First-principles data

According to r2SCAN meta-GGA, Sn3Si2Ge (Imm2, #44) (-1.5% biaxial strain in (001), no Poisson relaxation) has a theoretical minimum vertical band gap of 0.796 eV.
At the HSE06 hybrid DFT level, VKCl6 (R-3, #148) (in the unit cell of RbVCl6) shows a theoretical minimum vertical band gap of 2.032 eV.
At the evGW@r2SCAN level, Au2LaRbBr6 (R3, #146) shows a theoretical minimum vertical band gap of 1.752 eV.
According to evGW0@PBEsol, delafossite AgAlO2 (R-3m) (+1.5% biaxial strain in the (10-10) plane, other dimensions held) has a theoretical minimum vertical band gap of 4.041 eV.
According to B3LYP, Pb2CsFrF6 (Fm-3m, #225) (biaxially strained by -2.4% in the (111) plane) has a theoretical minimum vertical band gap of 4.342 eV, an energy relative to the unstrained structure of 4.385 meV/atom and an average in-plane normal stress (+ tensile, − compressive) of -1.220 GPa.
According to HSE06 hybrid DFT, MoK2O2S2 (C2/c, #15) has a theoretical minimum vertical band gap of 3.260 eV.
According to HSE06 hybrid DFT, In4S4TeSe (Imm2, #44) ([010]–[001] shear strain: +3%) has a theoretical minimum vertical band gap of 2.464 eV.
At the HSE06 hybrid DFT level, CdKRbO2 (I4mm, #107) shows a theoretical minimum vertical band gap of 3.040 eV.
According to revTPSS, tetragonal HfO2 (biaxially strained by -1.2% in the (100) plane) has a theoretical minimum vertical band gap of 4.698 eV. In experiments on unstrained HfO2 (monoclinic, P21/c), the smallest direct gap is 5.61 eV (powder, 300 K, diffuse reflectance).
At the HSE06 hybrid DFT level, reidite-type HfSiO4 (biaxially strained by -1.2% in the (110) plane) shows a theoretical minimum vertical band gap of 6.872 eV.
At the HSE06 hybrid DFT level, Ba2Zn2AsSbF2 (P4mm) (-1.5% uniaxial strain along [100], other dimensions held) shows a theoretical minimum vertical band gap of 0.530 eV, an energy relative to the unstrained structure of 1.710 meV/atom and a uniaxial stress (tension positive) of -1.619 GPa.
At the GW (G0W0 from r2SCAN) level, SnBe2SiAs4 (I-4, #82) (biaxially strained by +1.6% in the (110) plane) shows a theoretical minimum vertical band gap of 1.540 eV.
According to M06-SX, Ba3Lu4O9 (R32) (+1% biaxial strain in the (0001) plane) has a theoretical minimum vertical band gap of 4.681 eV. Measurements on unstrained Ba3Lu4O9 (R3) find a band gap of 5.64 eV (powder, diffuse reflectance).
At the HSE06 hybrid DFT level, GaAlIn2As2Sb2 (Pm, #6) (biaxially strained by -3% in the (001) plane) shows a theoretical minimum vertical band gap of 0.372 eV.
According to DFT-LDA, MgZnSe2 (P-4m2) (at 2 GPa) has a theoretical minimum vertical band gap of 2.001 eV.
According to HSE06 hybrid DFT, In2Al2SeTe3 (P3m1) has a theoretical minimum vertical band gap of 0.829 eV.
At the DFT-LDA level, CdAg2SiSSe3 (Cm, #8) shows a theoretical minimum vertical band gap of 0.380 eV.
At the DFT-LDA level, Sr5BaSi2O10 (Fmm2, #42) (biaxially strained by -1.2% in the (001) plane) shows a theoretical minimum vertical band gap of 3.500 eV.
At the r2SCAN+rVV10 level, ZrTiS4 (P-3m1) shows a theoretical minimum vertical band gap of 0.638 eV.
At the HSE06 hybrid DFT level, rutile SnO2 (+1.5% biaxial strain in (100), no Poisson relaxation) shows a theoretical minimum vertical band gap of 2.547 eV, an energy relative to the unstrained structure of 8.356 meV/atom and an average in-plane normal stress (+ tensile, − compressive) of 7.188 GPa. When SnO2 (P42/mnm) is measured, the band gap is 3.7 eV (n-type).
At the HSE06 hybrid DFT level, monoclinic ZrO2 (P21/c) (-3.6% uniaxial strain along [010]) shows a theoretical minimum vertical band gap of 5.600 eV. As measured, unstrained ZrO2 (monoclinic, P21/c) has a smallest direct gap of 5.3 eV (electron energy loss spectroscopy).
According to WC, Au2RbCsCl2F4 (Cm, #8) has a theoretical minimum vertical band gap of 0.743 eV.
According to HSE06 hybrid DFT, HfTl2Br2I4 (C2/m, #12) has a theoretical minimum vertical band gap of 3.116 eV.
According to HSE06 hybrid DFT, MgSO4 (I-4) (+1% uniaxial strain along [001], other dimensions held) has a theoretical minimum vertical band gap of 7.381 eV, an energy relative to the unstrained structure of -0.241 meV/atom and a uniaxial stress (tension positive) of 0.341 GPa.